DFT results

Formula & Space group & Case & Theory & Remark & Result & measured \\
\hline
NaIO$_2$F$_2$ & Cmcm & Cd$_{\mathrm{Na}}$, 1 in 4 & DFT (PBEsol) & doubtful & total magnetic moment per cell 0.334 μB; maximum spin magnetic moment on a single atom 0.073 μB & - \\
Cu$_2$As (copper arsenide) & P4/nmm & (100) face, 3.7 Å film & DFT (PBE) & doubtful: it includes the strain energy of another functional's geometry & surface formation energy 0.65 J m-2 & - \\
ScGe$_2$SbTe$_5$ & P3m1 & v$_{\mathrm{Sb}}^{0}$, 36-atom cell & DFT-LDA & - & calculated widest gap in the density of states around E$_F$ 0.561 eV; calculated energy separation between the highest filled and lowest empty states 0.000 eV & - \\
WSeTe & P63mc & sheet, 1 layer & DFT (PBE) & doubtful & E$_{vac}$ − E$_{VBM}$ 5.27 eV & - \\
GeSi$_{11}$ & P3m1 & Bi$_{\mathrm{Ge}}$, 1 in 4 & DFT-LDA & - & lattice parameter a 3.845 Å; unit cell dimension c 18.97 Å; mean dopant–neighbour distance over the 4 closest atoms 2.603 Å; per-atom volume change ΔV/V$_0$ 1.282 % & - \\
SrHfO3 & Pnma & (100) surface, 11.6 Å film & vdW-DF-C09 & - & E$_{vac}$ − E$_{CBM}$ 1.84 eV & - \\
InGaMgO$_4$ (indium gallium magnesium oxide) & R3m & (11$\bar{2}$0) face, 6.6 Å film & PBE+D3 & - & calculated E$_g$ 1.95 eV & - \\
Cs2PdHgICl5 & I4mm & - & DFT (PBE) & - & calculated E$_g$ 1.36 eV & - \\
R8 germanium & R$\bar{3}$ & Ge$_{\mathrm{i}}^{0}$, 32-atom cell, from the pure elements & CHGNet 0.3.0 (machine-learned potential) & - & energy of formation 0.45 eV & - \\
InGa$_5$Te$_6$ (indium gallium telluride) & Cm & ultrathin sheet, 2 layers & DFT-LDA & - & calculated minimum direct energy gap 1.113 eV & - \\
GeSi$_5$C$_6$ & P3m1 & P$_{\mathrm{C}}$ (site 6 of 6), 1 in 24 & PBEsol0 & - & calculated widest gap in the density of states around E$_F$ 1.724 eV; calculated energy separation between the highest filled and lowest empty states 0.000 eV & - \\
delafossite AgRhO2 & R-3m & (11-20) surface, 6.2 Å film & SCAN & - & E$_{vac}$ − E$_{CBM}$ 4.29 eV & - \\
titanium monosilicide(010) & Cmmm & 6.2 Å film & r2SCAN+rVV10 & - & work function 3.64 eV & - \\
BeGeAsP & Pm & - & PET-OMat-S (machine-learned potential) & - & cell volume per atom 19.0 Å³ per atom & - \\
lithium hexafluoroarsenate(V) & R$\bar{3}$ & Si$_{\mathrm{As}}$, 1 in 4 & WC & - & total magnetic moment per cell 1 μB; maximum spin magnetic moment on a single atom 0.156 μB & - \\
WMoTe4 & P-6m2 & In substituting for Mo, 1 in 4 & HSE06 hybrid DFT & doubtful & total magnetic moment per cell 0.500 μB; maximum spin magnetic moment on a single atom 0.061 μB & - \\
fluorite-type platinum dialuminide & - & - & DFT (PBEsol) & - & lattice parameter a 5.893 Å; ρ 8.085 g/cc; mean nearest-neighbor separation 2.552 Å; shortest interatomic distance 2.552 Å & a = 5.922 Å (cubic), density 7.963 g/cm³ (X-ray) \\
CdZnS$_2$ (cadmium zinc sulfide) & R3m & (11$\bar{2}$0) face, 7.9 Å film & r2SCAN meta-GGA & - & mean nearest-neighbor separation 2.339 Å; height difference between the highest and lowest nuclei in the film 6.622 Å; shortest interatomic distance 2.259 Å & - \\
Mn$_2$GaB (manganese gallium boride) & Pmn2$_1$ & - & DFT (PBEsol) & - & lattice parameter a 2.851 Å; cell length b 6.470 Å; unit cell dimension c 4.778 Å; ρ 7.174 g/cc; mean nearest-neighbor separation 2.113 Å; shortest interatomic distance 2.021 Å & - \\
calcium pernitride & - & film with its surfaces parallel to the (100) planes, about 9 Å thick, with Sr for the outermost Ca & DFT (PBE) & - & mean density of states in a window of roughly ±0.2 eV centred on E$_F$ 0.625 states/eV per atom & - \\
NbSiC$_2$ & P3m1 & Ta$_{\mathrm{Nb}}$ (site 2 of 2), 1 in 8 & DFT (PBEsol) & doubtful: it includes the strain energy of another functional's geometry & substitution energy E$_{sub}$ -0.21 eV & - \\
lithium bismuthate & R$\bar{3}$c & - & r2SCAN meta-GGA & - & cell volume per atom 11.9 Å³ per atom & - \\
GaAlNP & Pmm2 & neutral Ga-on-P antisite, 32-atom cell & DFT (PBEsol) & - & mean density of states in a window of roughly ±0.4 eV centred on E$_F$ 0.151 states/eV per atom & - \\
hafnium(IV) silicate & P6$_3$mc & - & MACE-MPA-0 (machine-learned potential) & - & E$_{form}$ -3.19 eV atom⁻¹ & HfSiO4 (I41/amd): formation enthalpy -2050 kJ/mol (powder, 298 K, drop solution calorimetry) \\
AlGaPSb & Pm & - & DFT (PBEsol) & - & calculated E$_g$ 0.00 eV & - \\
hexagonal tungsten silicide(0001) & - & 11.1 Å film & rVV10 & doubtful: it includes the strain energy of another functional's geometry & surface formation energy 2.04 J m-2 & - \\
indium monoantimonide & - & film with its surfaces parallel to the (110) planes, about 9 Å thick & PBE+D2 & - & E$_{vac}$ − E$_{CBM}$ 3.86 eV & - \\
Fe3Ni5 & P2/m & - & DFT (PBEsol) & - & total magnetic moment per atom 1.33 μB/atom & - \\
intermetallic Zn$_2$Al$_5$(100) & C2/m & 9.4 Å film & DFT (PBE) & - & work function 3.98 eV & - \\
BiSbTe3 & - & Ti substituting for Sb in a sheet, 1 in 4 & DFT (PBEsol) & - & lattice parameter a 4.268 Å; cell length b 7.383 Å; geometric thickness (center to center of the outermost atoms) 7.440 Å; mean dopant–neighbour distance over the 6 closest atoms 2.820 Å; relative variation of the area per atom -0.720 % & - \\
hafnium trisulphide & P2$_1$/m & ultrathin sheet, 1 layer & HSE06@PBE & - & E$_{vac}$ − E$_{VBM}$ 6.45 eV & - \\
barium selenite(010) & P2$_1$/m & 8.5 Å film & HSE06@PBE & - & E$_{vac}$ − E$_{VBM}$ 6.99 eV & - \\